Calculated properties

r2SCAN meta-GGA gives TaZr2Mo5 [I4/mmm] a volume per atom of 17.3 Å³/atom.
MS1 predicts that YCuS2 [P-42_1m] has a volume per atom of 20.7 Å³/atom. In experiments on YCuS2 (Pnma), the volume is 21.06 Å³/atom (diffraction).
r2SCAN+D3(BJ)-ATM gives Ga5N2As3 [R3m] (at 6 GPa) a volume per atom of 16.8 Å³/atom.
DFT (PBEsol) gives BeHg3Se2Te2 [Cmm2] a volume per atom of 28.2 Å³/atom.
bond-order (force field) predicts that wurtzite cadmium(II) selenide has a volume per atom of 27.6 Å³/atom. Experiment gives it a volume of 28.05 Å³/atom (diffraction).
r2SCAN meta-GGA predicts that WZr3Si3Ge [Pm] has a volume per atom of 16.9 Å³/atom.
HSE12s predicts that LaYSeS [R3m] has a volume per atom of 24.4 Å³/atom.
PET-OMAD-S (machine-learned potential) gives Ta3NbAu6 [Amm2] a volume per atom of 17.0 Å³/atom.
PET-MAD-S 1.6 (machine-learned potential) gives KSbO2 [C2/c] a volume per atom of 18.6 Å³/atom.
DFT (PBEsol) predicts that LiZrRhSn [F-43m] has a volume per atom of 16.3 Å³/atom.
rVV10 predicts that 2H-tin(IV) sulfide [P-3m1] has a volume per atom of 23.6 Å³/atom.
PET-OMAD-S (machine-learned potential) predicts that Ca4SiGe [R-3m] has a volume per atom of 29.8 Å³/atom.
AM05 predicts that Nb4VC2N3 [P-6m2] has a volume per atom of 10.4 Å³/atom.
optB88-vdW predicts that TiP2O6F2 [P-3m1] (-1.5% biaxial strain in the (0001) plane) (remark: doubtful: it relaxed to a cell whose proportions differ from the given one's by over 8%) has a volume per atom of 12.2 Å³/atom.
DFT (PBEsol) predicts that MnPd8 [I4/mmm] has a volume per atom of 14.4 Å³/atom.
MACE-MPA-0 (machine-learned potential) gives MoSi3C4 [Cm] a volume per atom of 11.2 Å³/atom.
Tersoff (force field) predicts that zinc-blende beryllia (-3% biaxial strain in the (001) plane) has a volume per atom of 7.1 Å³/atom. In experiments on unstrained BeO (P63mc), the volume is 6.90 Å³/atom (diffraction).
r2SCAN meta-GGA gives CsCl3 [R-3m] a volume per atom of 49.6 Å³/atom.
DFT (PBEsol) gives TiPt5P [P4/mmm] a volume per atom of 15.0 Å³/atom.
DFT-LDA predicts that AgCuGa2SeSTe2 [P1] has a volume per atom of 24.1 Å³/atom.
r2SCAN meta-GGA gives TiHf2NbC2 [Pm] a volume per atom of 15.0 Å³/atom.
DFT (PBEsol) predicts that Sr2CN2I2 [C2/m] has a volume per atom of 27.3 Å³/atom.
DFT-LDA gives BaPtAu4 [Cmmm] a volume per atom of 20.4 Å³/atom.
PET-OMat-S (machine-learned potential) predicts that K2NaLiTe2 [P-4m2] has a volume per atom of 33.4 Å³/atom.